compound & symmetry & system & functional & remark & result & experiment \\
\hline
MgZnS2 & Pmc2_1, no. 26 & - & r²SCAN+D3(BJ)-ATM & - & static ε_r 7.3 & - \\
Mg2Zn5Se2Te5 & R3m, no. 160 & - & DFT-r2SCAN & - & atomic volume 28.1 Å3/atom & - \\
Ta2GaB & P6_3/mmc, no. 194 & - & DFT-r2SCAN & - & electronic DOS in a window of about ±0.2 eV centered on the Fermi energy 0.204 states/eV per atom & - \\
IrAgCu3 & Cm, no. 8 & - & vdW-DF-cx & - & electronic DOS in a window of about ±0.4 eV centered on the Fermi energy 0.546 states/eV per atom & - \\
PdO2 & P6_3mc, no. 186 & biaxially strained by +1.5% in the (0001) plane & rev-vdW-DF2 & - & lowest zone-centre optic mode frequency (negative when imaginary) 36.56 1/cm; Tr(κ_L)/3 at 300 K 157.8 W/mK; in-plane (⊥ c) lattice thermal conductivity at 300 K 234.8 W/mK; directionally averaged lattice thermal conductivity at 300 K without isotope scattering 187.4 W/mK & - \\
Sr3BiBr3 & Pm-3m, no. 221 & - & DFT-PBEsol & without LO-TO splitting & maximum zone-center phonon frequency (no LO-TO splitting) 155 1/cm & - \\
Sn2BiSbSe5 & R3m, no. 160 & - & r²SCAN+rVV10 & - & ΔH_f -0.37 eV atom⁻¹ & - \\
polar orthorhombic ZrO2 & - & +1% (010) biaxial strain, out-of-plane dimension fixed & DFT-HSE06 & - & computed VBM–CBM gap 5.47 eV & ZrO2 (phase not stated): band gap = 5.8 eV (gate oxide) \\
BaAlGaSe4 & Ama2 & - & DFT-HSE06 & - & computed VBM–CBM gap 3.40 eV & - \\
W & Pm-3n & +0.75% biaxial strain in the (001) plane & PET-OMat-S (machine-learned potential) & without LO-TO splitting & maximum zone-center phonon frequency (no LO-TO splitting) 233 1/cm & - \\
Mn3V2O8 & P-1, no. 2 & - & r²SCAN+rVV10 & - & maximum local spin moment 4.223 Bohr magnetons & Mn3V2O8 (Cmce): ordered moment = 4 μB (for Mn, 3.04 K, neutron powder diffraction) \\
Mg6InSn & P4/mmm, no. 123 & - & optB88-vdW & - & computed VBM–CBM gap 0.00 eV & - \\
Ba3SrPb2S8 & C2, no. 5 & - & HISS & doubtful & conduction-band effective mass 0.79 m0 & - \\
B4PAs2Sb & Pmm2, no. 25 & - & DFT-PBEsol & doubtful & static ε_r 10.6 & - \\
MnZnSn2O6 & R3 & - & MACE-MPA-0 (machine-learned potential) & - & C44 25.48 GPa; ν_VRH 0.370; longitudinal wave velocity of the polycrystalline aggregate 5.714 km/s; polycrystalline transverse sound velocity 2.599 km/s; θ_D^el 378.3 K & - \\
AgAlO2 & P6_3/mmc, no. 194 & biaxially strained by -1.5% in the (11-20) plane & DFT-r2SCAN & - & E(ε) − E(0) 7.092 meV atom⁻¹; half-trace of the in-plane stress tensor (compression negative) -7.073 GPa & - \\
V3CrW2 & Amm2, no. 38 & - & WC & doubtful: it includes the strain energy of another functional's geometry & ΔH_mix relative to V2W (I4/mmm) and Cr2W (I4/mmm) -34.51 meV atom⁻¹ & - \\
InAlPAs & R3m, no. 160 & biaxially strained by +1% in the (0001) plane & DFT-PBEsol & - & atomic volume 24.4 Å3/atom & - \\
YZr2Al & P4/mmm, no. 123 & - & rVV10 & without LO-TO splitting & maximum zone-center phonon frequency (no LO-TO splitting) 229 1/cm & - \\
Co4Ti3Al & Im-3m, no. 229 & constrained to the Co4Ti3Fe lattice & r²SCAN+rVV10 & - & electronic DOS in a window of about ±0.2 eV centered on the Fermi energy 0.452 states/eV per atom; spin polarization near the Fermi level 82.20 %; maximum local spin moment 1.161 Bohr magnetons & - \\
RbPbTlBr6 & P312, no. 149 & - & DFT-r2SCAN & doubtful & m_h* (harmonic average over directions) 4.675 m0 & - \\
Sr2TeBr2 & R-3m, no. 166 & uniaxial strain ∥ [0001]: +0.75% & r²SCAN+D3(BJ) & - & computed lowest direct bandgap 3.742 eV & - \\
Zr3GeO8 & I-42m, no. 121 & [001], [110] shear strain component = +1.5% & DFT-r2SCAN & without LO-TO splitting & maximum zone-center phonon frequency (no LO-TO splitting) 764 1/cm & - \\
BaO2 & Cmcm & -3.6% uniaxial strain along [010] & HSE06+BSE & - & binding energy of the lowest zero-momentum exciton 1.752 eV; refractive index at 589 nm including excitonic effects 1.906 & unstrained BaO2 (I4/mmm): refractive index = 1.775 (at 589 nm, middle principal value) \\